Calculated properties

* Cd2PbSSe2 in I-4m2: r2SCAN calculated energy gap 1.43 eV
* NbGe2 in I4/mmm: PBE (remark: without LO-TO splitting) maximum zone-center phonon frequency (no LO-TO splitting) 214 cm^-1
* Ta2NbSi6 in C222, +2% biaxial strain in the (001) plane: r2SCAN maximum distance from Si to its first-shell neighbors 2.905 angstrom, lattice strain Δd/d_0 of the (001) planes -0.653 %
* W3SeO12 in P4mm, at 4 GPa: PBEsol a-axis length 7.347 angstrom, c lattice constant 3.892 angstrom, ρ 6.500 g/cm3
* Ba2LaFe3O9 in P-3m1, -2% uniaxial strain along [11-20]: LDA calculated energy gap 0.00 eV
* Pb2ZrSnO6 in Cm, +2.4% biaxial (001) strain at constant perpendicular cell length: PBEsol energy relative to the unstrained structure 14.42 meV atom⁻¹, mean in-plane normal stress in the tension-positive convention 6.696 GPa
* Na2YAuCl6 in Fm-3m: optB88-vdW CBM effective mass 0.39 m₀
* Nb2Co2CuAg in Pmma, [100]–[010] shear strain: +4.5%: WC net magnetic moment μ 0.20 μB/atom
* CdZnSe2 in P3m1, +1% biaxial strain in the (0001) plane: PET-MAD-S 1.6 (machine-learned potential) energy relative to the unstrained structure 1.424 meV atom⁻¹, mean in-plane normal stress in the tension-positive convention 0.890 GPa
* tetragonal WO3 in P4/ncc, at 8 GPa: PBEsol a-axis length 5.104 angstrom, c lattice constant 7.697 angstrom, ρ 7.680 g/cm3, mean NN distance 1.830 angstrom, minimum first-shell distance around O 1.771 angstrom, maximum distance from O to its first-shell neighbors 1.889 angstrom; vs experiment: WO3 (P21/c) at ambient pressure: density 7.16 g/cm³; WO3 (P4/ncc) at ambient pressure: a = 5.288, c = 7.863 Å (diffraction)
* Zn2GaSi in Fm-3m: LDA (remark: doubtful: the k-mesh, or the interpolation on it, may be too coarse) density of states within about 0.2 eV of the Fermi energy 0.415 states/eV per atom, ⟨v_F⟩ 10.63 10⁵ m/s
* GeSi5 in P3m1, +2.25% biaxial (0001) strain at constant perpendicular cell length: HSE06@PBE calculated minimum vertical band gap 1.656 eV
* Al8SeS7 in P3m1, at 0.5 GPa: PBE0@PBE calculated minimum vertical band gap 3.784 eV
* ZrN in P63/mmc, +1% strain applied along the [0001] axis: PBEsol mean atomic volume 11.8 Å3/atom; vs experiment: unstrained ZrN (Fm-3m): volume 11.99 Å³/atom (diffraction)
* PdNiSi2 in P21, -2.25% strain applied along the [001] axis: TPSS density of states within about 0.2 eV of the Fermi energy 0.313 states/eV per atom
* YGdV2O6 in P4/mmm, on the lattice of LaGdV2O6: HSE06 maximum local spin moment 7.024 Bohr magnetons
* K3Cl2Br in P-6m2, P-6m2 chemical order, 38% hetero-pairs: HSE06 calculated energy gap 5.53 eV
* TaV7N8 in Fmm2: PET-OMat-S (machine-learned potential) bulk modulus B 348 GPa
* Nb3TiO8 in Cmmm, -4.5% strain applied along the [010] axis: LDA density of states within about 0.4 eV of the Fermi energy 0.618 states/eV per atom
* Fe3RuPtNi in P3m1: MACE-MPA-0 (machine-learned potential) (remark: not the ground state; without LO-TO splitting) maximum zone-center phonon frequency (no LO-TO splitting) 224 cm^-1
* BaSrTi2O6 in Fm-3m, biaxially strained by +1.5% in the (001) plane: LDA calculated minimum vertical band gap 1.673 eV; vs experiment: BaSrTi2O6 (alloy, Pm-3m): smallest direct gap 3.96 eV (film, optical transmittance)
* TaNbO5 in Pmm2, [010]–[100] shear strain: +5.4%: PBE0@PBE calculated energy gap 4.60 eV
* MnCo6Pt in P4/mmm, +1.5% biaxial strain in the (100) plane: r2SCAN maximum local spin moment 3.315 Bohr magnetons
* ScBSe3 in I-4m2: r2SCAN calculated energy gap 0.00 eV
* Y2HfTiO7 in Cm: MACE-MPA-0 (machine-learned potential) ΔE_f -3.51 eV/atom
* TiNbCSi in R3m, using the HfNbCSi cell parameters: PBEsol density of states within about 0.2 eV of the Fermi energy 0.697 states/eV per atom, ⟨v_F⟩ 3.609 10⁵ m/s
* Na2F3 in R-3c: r2SCAN ΔE_f -2.16 eV/atom
* Cu2CdZrSe4 in I-42m: SevenNet-l3i5 (machine-learned potential) (remark: without LO-TO splitting) maximum zone-center phonon frequency (no LO-TO splitting) 222 cm^-1
* ScTaInC in P63mc, -1.6% biaxial strain in the (0001) plane: PBEsol a-axis length 3.155 angstrom, c lattice constant 14.73 angstrom, ρ 9.227 g/cm3, mean NN distance 2.390 angstrom, minimum first-shell distance around C 2.149 angstrom, maximum distance from C to its first-shell neighbors 2.230 angstrom
* InBP2 in P-3m1: PBE+D3(BJ) ρ 4.439 g/cm3, mean NN distance 2.174 angstrom, a-axis length 3.212 angstrom, c lattice constant 15.71 angstrom, first-shell ⟨d⟩ at the In site 2.721 angstrom
* InAlPSb in Pmm2, biaxially strained by -1.5% in the (010) plane: SevenNet-l3i5+D3(BJ) (machine-learned potential) mean atomic volume 26.6 Å3/atom
* Ga2InN3 in P-3m1: PBEsol bulk modulus B 209 GPa